DFT results

[r2SCAN+rVV10] DyZrSb (I4/mmm) (remark: 4f moments left out; the magnetic order is undecided): largest atom-resolved magnetic moment = 0.04 Bohr magnetons, saturation magnetization = 0.02 T, abs(P(EF)) = 6 %, energy gain of the FM state over the most stable alternative spin configuration = 0.0 meV per magnetic atom; vs lab value: ordered moment = 4.6 μB (powder, for Dy, 2 K, neutron diffraction)
[r2SCAN+rVV10] LaTiGe (I4/mmm, tetragonal): largest atom-resolved magnetic moment = 1.03 Bohr magnetons, saturation magnetization = 0.33 T, abs(P(EF)) = 49 %, energy gain of the FM state over the most stable alternative spin configuration = 62 meV per magnetic atom
[DFT-r2SCAN] UOTe (P4/nmm): largest atom-resolved magnetic moment = 1.79 Bohr magnetons, saturation magnetization = 0.38 T, abs(P(EF)) = 65 %, energy gain of the FM state over the most stable alternative spin configuration = 6 meV per magnetic atom; vs lab value: ordered moment = 2 μB (PbFCl type, for U)
[r2SCAN+rVV10] YbMgNi4 (F-43m, cubic): largest atom-resolved magnetic moment = 0.35 Bohr magnetons, saturation magnetization = 0.21 T, abs(P(EF)) = 71 %, energy gain of the FM state over the most stable alternative spin configuration = 3 meV per magnetic atom
[DFT-r2SCAN] Gd3Sc3Pd2Pt (P-62m, hexagonal): largest atom-resolved magnetic moment = 7.20 Bohr magnetons, saturation magnetization = 1.35 T, abs(P(EF)) = 35 %, energy gain of the FM state over the most stable alternative spin configuration = 24 meV per magnetic atom
[DFT-r2SCAN] CeOs2B2 (I4/mmm, tetragonal): largest atom-resolved magnetic moment = 0.76 Bohr magnetons, saturation magnetization = 0.00 T, abs(P(EF)) = 0.0 %, energy gain of the FM state over the most stable alternative spin configuration = -6 meV per magnetic atom
[DFT-r2SCAN] Fe3ZnAlB3 (Cmcm, orthorhombic) (remark: the magnetic order is undecided): largest atom-resolved magnetic moment = 1.61 Bohr magnetons, saturation magnetization = 0.68 T, abs(P(EF)) = 54 %, energy gain of the FM state over the most stable alternative spin configuration = 1.9 meV per magnetic atom
[r2SCAN+rVV10] GeW6Mo12Se36 (P-3m1) (remark: the magnetic order is undecided): largest atom-resolved magnetic moment = 0.24 Bohr magnetons, saturation magnetization = 0.02 T, abs(P(EF)) = 50 %